Simulation summary

When the thorium tin carbide ThSnC3 (P-3m1) is calculated with r2SCAN meta-GGA, the ω_max(Γ) without LO-TO splitting is 1546 cm-1, the min. optical phonon freq. is 64 cm-1 and the root-mean-square vibrational frequency is 751 cm-1.
When K2Ca(CO3)2 (R-3m) is measured, the highest zone-centre phonon is 1401 cm⁻¹ (Raman spectroscopy). We ran r2SCAN meta-GGA on K2Ca(CO3)2 (R-3m) and found that its ω_max(Γ) without LO-TO splitting is 1432 cm-1, its frequency of the most intense Raman mode in the 120–400 cm⁻¹ range is 227 cm-1, its scattering efficiency S of the strongest band at Raman shifts from 120 to 400 cm⁻¹ is 34.0 10⁻⁹ per cm and steradian, its differential Raman cross-section per unit volume summed over all non-LO lines between 120 and 400 cm⁻¹ is 57.9 10⁻⁹ per cm and steradian and its Raman area ratio A_peak/A_total (strongest peak within 120–400 cm⁻¹ over full spectrum) is 15 %.
When Na3OBr (Pm-3m) is calculated with r2SCAN+rVV10, the ω_max(Γ) without LO-TO splitting is 396 cm-1, the wavenumber of the most intense infrared absorption band is 396 cm-1, the relative contribution of the strongest band to the total infrared intensity is 59 %, the integrated intensity of the strongest infrared band is 657 km/mol per formula unit and the summed intensity of all IR-active modes per unit volume is 12.20 km/mol per Å³.
We ran r2SCAN meta-GGA on orthorhombic La2Ti2O7 (Cmc21) and found that its ω_max(Γ) without LO-TO splitting is 816 cm-1, its frequency of the most intense Raman mode in the 120–400 cm⁻¹ range is 226 cm-1, its scattering efficiency S of the strongest band at Raman shifts from 120 to 400 cm⁻¹ is 360.2 10⁻⁹ per cm and steradian, its differential Raman cross-section per unit volume summed over all non-LO lines between 120 and 400 cm⁻¹ is 1773.2 10⁻⁹ per cm and steradian and its Raman area ratio A_peak/A_total (strongest peak within 120–400 cm⁻¹ over full spectrum) is 11 %.
We ran r2SCAN meta-GGA on Na5Ir2(HF2)F10 (C2) and found that its ω_max(Γ) without LO-TO splitting is 1395 cm-1, its wavenumber of the most intense infrared absorption band is 1072 cm-1, its relative contribution of the strongest band to the total infrared intensity is 56 %, its integrated intensity of the strongest infrared band is 5233 km/mol per formula unit and its summed intensity of all IR-active modes per unit volume is 36.10 km/mol per Å³.
We ran r2SCAN meta-GGA on the tin fluoride SnF3 (R-3) and found that its ω_max(Γ) without LO-TO splitting is 558 cm-1, its scattering efficiency S of the strongest band at Raman shifts from 120 to 400 cm⁻¹ is 44.1 10⁻⁹ per cm and steradian, its differential Raman cross-section per unit volume summed over all non-LO lines between 120 and 400 cm⁻¹ is 92.4 10⁻⁹ per cm and steradian and its Raman area ratio A_peak/A_total (strongest peak within 120–400 cm⁻¹ over full spectrum) is 6 %.
When the platinum selenide PtSe2 (R-3m) is calculated with r2SCAN+D4, the ω_max(Γ) without LO-TO splitting is 231 cm-1, the strongest Raman mode frequency is 178 cm-1, the dS/dΩ of the strongest Raman line with ω > 50 cm⁻¹ is 25856.0 10⁻⁹ per cm and steradian, the total Raman scattering efficiency above 50 cm⁻¹ (excluding LO modes) is 42522.6 10⁻⁹ per cm and steradian and the contribution of the strongest Raman mode to the total peak area above 50 cm⁻¹ (without longitudinal optical modes) is 61 %.
We ran r2SCAN meta-GGA on intermetallic SrSn4 (Cmcm) and found that its ω_max(Γ) without LO-TO splitting is 154 cm-1, its min. optical phonon freq. is 33 cm-1 and its Sr vibrational wavenumber (in phase with its own images) is 106 cm-1.
In experiments on SiC (3-layer polytype, F-43m), the highest zone-centre phonon is 795 cm⁻¹ (Raman). When 4H-SiC (P63mc) is calculated with r2SCAN+rVV10, the ω_max(Γ) without LO-TO splitting is 931 cm-1, the wavenumber of the most intense infrared absorption band is 803 cm-1, the relative contribution of the strongest band to the total infrared intensity is 65 %, the integrated intensity of the strongest infrared band is 1690 km/mol per formula unit and the summed intensity of all IR-active modes per unit volume is 126.01 km/mol per Å³.
We ran r2SCAN meta-GGA on intermetallic SrCd2Ga2 (I4/mmm) and found that its ω_max(Γ) without LO-TO splitting is 214 cm-1, its min. optical phonon freq. is 67 cm-1 and its Sr vibrational wavenumber (in phase with its own images) is 96 cm-1.
We ran r2SCAN meta-GGA on YRh2Zn3 (Cmmm) and found that its ω_max(Γ) without LO-TO splitting is 287 cm-1 and its min. optical phonon freq. is -24 cm-1.
When Ca4Ga2As2S3 (R-3m) is calculated with r2SCAN meta-GGA, the ω_max(Γ) without LO-TO splitting is 332 cm-1, the wavenumber of the most intense infrared absorption band is 230 cm-1, the relative contribution of the strongest band to the total infrared intensity is 42 %, the integrated intensity of the strongest infrared band is 2002 km/mol per formula unit and the summed intensity of all IR-active modes per unit volume is 18.76 km/mol per Å³.
We ran r2SCAN meta-GGA on SrVO3F (Pnma) and found that its ω_max(Γ) without LO-TO splitting is 1008 cm-1, its frequency of the most intense Raman mode in the 120–400 cm⁻¹ range is 152 cm-1, its scattering efficiency S of the strongest band at Raman shifts from 120 to 400 cm⁻¹ is 576.5 10⁻⁹ per cm and steradian, its differential Raman cross-section per unit volume summed over all non-LO lines between 120 and 400 cm⁻¹ is 1296.0 10⁻⁹ per cm and steradian and its Raman area ratio A_peak/A_total (strongest peak within 120–400 cm⁻¹ over full spectrum) is 24 %.
We ran r2SCAN meta-GGA on the lithium nickel iridium hydride Li2NiIrH6 (Fm-3m) and found that its ω_max(Γ) without LO-TO splitting is 2097 cm-1 and its min. optical phonon freq. is -54 cm-1.
When intermetallic BaCd2Pb2 (I4/mmm) is calculated with r2SCAN+rVV10, the ω_max(Γ) without LO-TO splitting is 160 cm-1, the min. optical phonon freq. is 32 cm-1 and the Ba vibrational wavenumber (in phase with its own images) is 61 cm-1.
When M-type LuTaO4 (C2/c) is calculated with r2SCAN meta-GGA, the ω_max(Γ) without LO-TO splitting is 824 cm-1, the frequency of the most intense Raman mode in the 120–400 cm⁻¹ range is 345 cm-1, the scattering efficiency S of the strongest band at Raman shifts from 120 to 400 cm⁻¹ is 145.0 10⁻⁹ per cm and steradian, the differential Raman cross-section per unit volume summed over all non-LO lines between 120 and 400 cm⁻¹ is 397.4 10⁻⁹ per cm and steradian and the area of the strongest Raman peak at 120–400 cm⁻¹ normalized to the total area above 50 cm⁻¹ (LO phonons omitted) is 16 %.
We ran r2SCAN+rVV10 on TlPaOCl4 (C2/m) and found that its ω_max(Γ) without LO-TO splitting is 432 cm-1, its frequency of the most intense Raman mode in the 120–400 cm⁻¹ range is 313 cm-1, its scattering efficiency S of the strongest band at Raman shifts from 120 to 400 cm⁻¹ is 360.6 10⁻⁹ per cm and steradian, its differential Raman cross-section per unit volume summed over all non-LO lines between 120 and 400 cm⁻¹ is 562.0 10⁻⁹ per cm and steradian and its Raman area ratio A_peak/A_total (strongest peak within 120–400 cm⁻¹ over full spectrum) is 38 %.
When KIn(SO4)2 (R-3) is calculated with r2SCAN meta-GGA, the ω_max(Γ) without LO-TO splitting is 1290 cm-1, the frequency of the most intense Raman mode in the 120–400 cm⁻¹ range is 317 cm-1, the scattering efficiency S of the strongest band at Raman shifts from 120 to 400 cm⁻¹ is 101.0 10⁻⁹ per cm and steradian, the differential Raman cross-section per unit volume summed over all non-LO lines between 120 and 400 cm⁻¹ is 129.6 10⁻⁹ per cm and steradian and the Raman area ratio A_peak/A_total (strongest peak within 120–400 cm⁻¹ over full spectrum) is 38 %.
As measured, Ba2CaWO6 (I4/m) has a highest zone-centre phonon of 834 cm⁻¹ (powder, Raman). We ran r2SCAN meta-GGA on the barium calcium tungsten oxide Ba2CaWO6 (R-3) and found that its ω_max(Γ) without LO-TO splitting is 830 cm-1, its frequency of the most intense Raman mode in the 700–1400 cm⁻¹ range is 830 cm-1, its scattering efficiency S of the strongest band at Raman shifts from 700 to 1400 cm⁻¹ is 142.6 10⁻⁹ per cm and steradian, its differential Raman cross-section per unit volume summed over all non-LO lines between 700 and 1400 cm⁻¹ is 142.6 10⁻⁹ per cm and steradian and its Raman area ratio A_peak/A_total (strongest peak within 700–1400 cm⁻¹ over full spectrum) is 28 %.
When the lithium yttrium iron hydride LiYFeH6 (F-43m) is calculated with r2SCAN meta-GGA, the ω_max(Γ) without LO-TO splitting is 1829 cm-1, the min. optical phonon freq. is 210 cm-1 and the H vibrational wavenumber (in phase with its own images) is 1234 cm-1.
We ran r2SCAN+rVV10 on LiSrP (P63/mmc) and found that its ω_max(Γ) without LO-TO splitting is 415 cm-1, its relative contribution of the strongest band to the total infrared intensity is 34 %, its integrated intensity of the strongest infrared band is 508 km/mol per formula unit and its summed intensity of all IR-active modes per unit volume is 22.87 km/mol per Å³.
We ran r2SCAN meta-GGA on Be5B (P63/mmc) and found that its ω_max(Γ) without LO-TO splitting is 981 cm-1, its min. optical phonon freq. is 180 cm-1 and its root-mean-square vibrational frequency is 518 cm-1.
We ran r2SCAN meta-GGA on intermetallic ScPd2Ga (Fm-3m) and found that its ω_max(Γ) without LO-TO splitting is 234 cm-1, its min. optical phonon freq. is 95 cm-1 and its Sc vibrational wavenumber (in phase with its own images) is 217 cm-1.
When ScInPb6 (Fm-3m) is calculated with r2SCAN+rVV10, the ω_max(Γ) without LO-TO splitting is 125 cm-1, the min. optical phonon freq. is 24 cm-1 and the Sc vibrational wavenumber (in phase with its own images) is 117 cm-1.
When the titanium tantalum hydride TiTaH3 (Cmme) is calculated with r2SCAN meta-GGA, the ω_max(Γ) without LO-TO splitting is 1495 cm-1, the min. optical phonon freq. is 139 cm-1 and the H vibrational wavenumber (in phase with its own images) is 1323 cm-1.
When the potassium copper arsenide KCu4As2 (R-3m) is calculated with r2SCAN meta-GGA, the ω_max(Γ) without LO-TO splitting is 226 cm-1, the min. optical phonon freq. is 56 cm-1 and the K vibrational wavenumber (in phase with its own images) is 108 cm-1.
When AlOI (Pmmn) is calculated with r2SCAN+rVV10, the ω_max(Γ) without LO-TO splitting is 718 cm-1.
We ran r2SCAN meta-GGA on RbNaCoH5 (Pmmm) and found that its ω_max(Γ) without LO-TO splitting is 1815 cm-1, its wavenumber of the most intense infrared absorption band is 1319 cm-1, its relative contribution of the strongest band to the total infrared intensity is 57 %, its integrated intensity of the strongest infrared band is 6378 km/mol per formula unit and its summed intensity of all IR-active modes per unit volume is 108.89 km/mol per Å³.
We ran r2SCAN+rVV10 on Cs2CdI2Cl2 (I4/mmm) and found that its ω_max(Γ) without LO-TO splitting is 188 cm-1, its relative contribution of the strongest band to the total infrared intensity is 35 %, its integrated intensity of the strongest infrared band is 244 km/mol per formula unit and its summed intensity of all IR-active modes per unit volume is 2.65 km/mol per Å³.
When RbSbBr2F2 (P21/m) is calculated with r2SCAN meta-GGA, the ω_max(Γ) without LO-TO splitting is 532 cm-1.
Experiment gives I2O5 (P21/c) a highest zone-centre phonon of 834 cm⁻¹ (Raman spectroscopy). When I2O5 (C2) is calculated with r2SCAN meta-GGA, the ω_max(Γ) without LO-TO splitting is 828 cm-1, the frequency of the most intense Raman mode in the 120–400 cm⁻¹ range is 175 cm-1, the scattering efficiency S of the strongest band at Raman shifts from 120 to 400 cm⁻¹ is 215.5 10⁻⁹ per cm and steradian, the differential Raman cross-section per unit volume summed over all non-LO lines between 120 and 400 cm⁻¹ is 1059.2 10⁻⁹ per cm and steradian and the Raman area ratio A_peak/A_total (strongest peak within 120–400 cm⁻¹ over full spectrum) is 5 %.
When ThTi2O6 (C2/m) is measured, the highest zone-centre phonon is 765 cm⁻¹ (brannerite (monoclinic), ceramic, Raman spectroscopy). When the thorium titanium oxide ThTi2O6 (C2/m) is calculated with r2SCAN+rVV10, the ω_max(Γ) without LO-TO splitting is 769 cm-1, the frequency of the most intense Raman mode in the 700–1400 cm⁻¹ range is 769 cm-1, the scattering efficiency S of the strongest band at Raman shifts from 700 to 1400 cm⁻¹ is 353.3 10⁻⁹ per cm and steradian, the differential Raman cross-section per unit volume summed over all non-LO lines between 700 and 1400 cm⁻¹ is 353.3 10⁻⁹ per cm and steradian and the Raman area ratio A_peak/A_total (strongest peak within 700–1400 cm⁻¹ over full spectrum) is 10 %.